Calculated properties

monoclinic Al2 N4 Sc1 Y1 (space group #6) | DFT (PBE) | formation enthalpy -1.41 eV per atom
trigonal Cd6 S5 Se1 (space group #156) | DFT (PBEsol) | effective mass of electrons 0.10 m₀
trigonal Bi2 Se1 Te1 (space group #156), +0.75% (0001) biaxial strain | PBE+D3(BJ) | E_strained − E_unstrained 0.672 meV atom⁻¹ | mean biaxial stress (tension positive) 0.516 GPa
AuCu2AsTe4 (space group P-42m) | DFT (PBE) | formation enthalpy -0.02 eV per atom
zincblende boron antimonide | GW (G0W0@PBE) | calculated bandgap energy 1.17 eV
cubic barium metastannate | CHGNet 0.3.0 (machine-learned potential) | lowest Γ-point phonon frequency excluding acoustic modes (imaginary reported as negative) 71.93 cm-1
tetragonal In1 Na1 O1 (space group #123) | DFT (PBE) | electronic density of states near the Fermi level (within about 0.4 eV) 0.230 states/eV per atom
monoclinic Co1 Ge4 Ni2 Ru1 (space group #6) | MACE-MPA-0 (machine-learned potential) | G_VRH 58.99 GPa | Hill Young's modulus E_H 154.8 GPa | Poisson's ratio ν_H in the Hill approximation 0.312 | aggregate compressional wave velocity V_P 5.069 km s⁻¹ | transverse elastic wave velocity in the polycrystal 2.651 km s⁻¹ | Θ_D (elastic) 366.0 K
rhombohedral Al2 Ga1 In4 P7 (space group #160), under uniaxial strain of -1% in the [0001] direction | DFT (PBEsol) | atomic volume 23.0 A^3/atom
B2 LaMg | DFT (PBE) | atomic volume 31.2 A^3/atom; vs measured: volume = 31.17 Å³/atom (diffraction)
rock-salt HfN (space group Fm-3m) | PW91 | electronic density of states near the Fermi level (within about 0.2 eV) 0.301 states/eV per atom | avg. Fermi velocity v_F 10.99 10⁵ m/s
Ga6P2AsSb3 (space group Pmm2) | DFT (r2SCAN) (remark: without LO-TO splitting) | highest-frequency Γ mode without LO–TO splitting 338 cm-1
C1 Hg1 Se1 Si1, two-dimensional structure, both in-plane lattice constants changed by +6% | PBEsol+SOC | electronic density of states near the Fermi level (within about 0.2 eV) 0.343 states/eV per atom
Mg2HfSnO6 (space group R3) | DFT (PBE) | density ρ 6.314 g/cc | average distance from each atom to its closest neighbor 2.054 Å | unit-cell edge length a 5.306 Å | unit cell dimension c 14.30 Å | average nearest-neighbor distance at the 3-coordinate Mg site 2.064 Å
monoclinic O8 Sc1 Ta2 Y1 (space group #3), +1.6% (001) biaxial strain | DFT (PBEsol) (remark: doubtful) | effective mass of electrons 2.00 m₀
WMoTe4, sheet, +2.4% biaxial strain in its plane | DFT (r2SCAN) | ionization potential 5.07 eV
monoclinic Pd1 Se4 Zr1 (space group #10), under uniaxial strain of +1.2% in the [001] direction | rev-vdW-DF2 | atomic volume 22.7 A^3/atom
Pb2Cd (space group I4/mmm), on the lattice of Pb2In | DFT (PBEsol) (remark: doubtful) | electronic density of states near the Fermi level (within about 0.2 eV) 0.541 states/eV per atom
cubic perovskite calcium titanium trioxide | MACE-MPA-0 (machine-learned potential) | atomic volume 11.8 A^3/atom; vs measured: CaTiO3 (Pnma): volume = 11.18 Å³/atom (298 K, diffraction)
CdI2-type stannic selenide, -1% (0001) biaxial strain | PET-OMat-S+D3(BJ) (machine-learned potential) (remark: without LO-TO splitting) | highest-frequency Γ mode without LO–TO splitting 251 cm-1
huebnerite manganese tungsten oxide, +1.5% (100) biaxial strain | SevenNet-0 (machine-learned potential) | E_strained − E_unstrained 2.937 meV atom⁻¹ | mean biaxial stress (tension positive) 2.551 GPa
trigonal Mg1 S2 Se2 Zn3 (space group #156) | DFT (PBEsol) | calculated direct gap E_g,dir 1.476 eV
Ga3AlP4 (space group P3m1), +1% uniaxial strain along [0001] | DFT (PBEsol) | static ε_r 12.0
cubic vanadium metal (V) (space group #229) | DFT (PBEsol) | elastic stiffness coefficient c44 20.53 GPa | melting point 2227 K | Poisson's ratio ν_H in the Hill approximation 0.416 | aggregate compressional wave velocity V_P 6.123 km s⁻¹ | transverse elastic wave velocity in the polycrystal 2.320 km s⁻¹ | Θ_D (elastic) 333.6 K; vs measured: C44 = 43.76 GPa (single crystal, 300 K, adiabatic), melting point = 1900 °C, or 2173 K (bcc), Poisson's ratio = 0.35 (bcc, commercial purity), longitudinal speed of sound = 6000 m/s (bcc), transverse speed of sound = 2774 m/s (293 K), Debye temperature = 390 K (bcc, mean value)